Computed values

Task: estimate the LDA result for a (0001)-oriented surface of Mo₂TaTi₂ in R3̄m (film thickness 4.6 Å).
Answer: surface energy 2.49 J m⁻²

Q: What does HSE06 give for Ge substituting for Ga (site 2 of 2) in MnGa2Se4 in I-4 (25% Ge) (remark: doubtful: the moment doesn't fit the electron count, so bands are partly filled on this k-mesh)?
A: The computed widest DOS gap near the Fermi level EF is 0.674 eV, the computed energy gap between occupied and unoccupied states is 0.000 eV, the net spin magnetisation per cell is 9.5 μB and the highest spin moment of any atom is 4.452 μB.
Experimentally, undoped MnGa2Se4 (defective chalcopyrite, I-4) has a band gap of 2.67 eV (single crystal, 0 K, temperature-dependent optical absorption).

Task: estimate the TASK result for a (001)-oriented surface of Pb₂S₃Sn in Immm (film thickness 18.6 Å).
Answer: computed band gap Eg 0.61 eV

Q: What does PBEsol+SOC give for a substitutional vanadium impurity at the Mg site in rock-salt magnesium selenide (1/16 substitution)?
A: The net spin magnetisation per cell is 3 μB, the highest spin moment of any atom is 2.553 μB and the largest absolute orbital contribution to an atom's magnetic moment is 0.022 μB.

Task: estimate the rev-vdW-DF2 result for H₂SSe₃V₂ in Pm (remark: doubtful).
Answer: electron effective mass m* 0.84 mₑ

Task: estimate the SCAN result for CsF₄Fe in P4/nmm (remark: not the ground state; doubtful: it includes the strain energy of another functional's geometry).
Answer: E_f -2.82 eV atom⁻¹

Task: estimate the r2SCAN+D3(BJ)-ATM result for the Br_O defect (next to 1 Ti) in Ruddlesden-Popper strontium orthotitanate in I4/mmm (1/20 substitution) (remark: doubtful).
Answer: net spin magnetisation per cell 0.111 μB and highest spin moment of any atom 0.018 μB

Q: What does optB88-vdW give for a (010)-oriented surface of AgAl₃ in Pmmn (film thickness 6.0 Å) (remark: doubtful: it includes the strain energy of another functional's geometry)?
A: The surface energy is 1.06 J m⁻².

Q: What does WC give for a (110)-oriented surface of thallium hexafluorogermanate in Fm3̄m (film thickness 6.0 Å)?
A: The EA is 2.80 eV.

Q: What does PBEsol give for a (010)-oriented surface of FeNb₈ in Fmmm (film thickness 4.8 Å)?
A: The density of states within about 0.2 eV of the Fermi energy is 1.212 states/eV per atom.

Task: estimate the r2SCAN+rVV10 result for a (100)-oriented surface of Sn₇Y₃ in Cmmm (film thickness 4.4 Å) (remark: doubtful).
Answer: density of states within about 0.2 eV of the Fermi energy 0.342 states/eV per atom

Q: What does r²SCAN give for Ni8PdAuSn2 in P-1?
A: The mean Pd–neighbor distance (12 nearest neighbors) is 2.624 Å.

Task: estimate the HSE06 result for the (10-10) surface of Ta10Ge7 in P-31m (13.4 Å film) (remark: doubtful: it includes the strain energy of another functional's geometry).
Answer: surface energy 2.01 J m⁻²

Q: What does r2SCAN+rVV10 give for a (100)-oriented surface of CdMgSSe in Pmn2₁ (film thickness 10.4 Å)?
A: The computed smallest valence-to-conduction band gap at the same k-point is 2.682 eV.

Q: What does r²SCAN give for Al₄W in P1?
A: The lattice parameter a is 5.201 Å, the unit-cell parameter b is 5.243 Å and the unit cell dimension c is 9.224 Å.

Q: What does HSE06 give for the Ni_Fe defect in AlFeGe in P4₂/mmc (1/8 substitution)?
A: The substitutional energy is -1.77 eV.